First-principles data

Experiment gives Ag3B6O10I (Pnma) a volume of 13.04 Å³/atom (293 K, diffraction). We ran r2SCAN on Ag3B6O10I [R3m] and found that its volume is 12.1 Å³ per atom.
When AgHgSI [Pna2₁] is calculated with HSE06, the calculated band gap is 2.51 eV.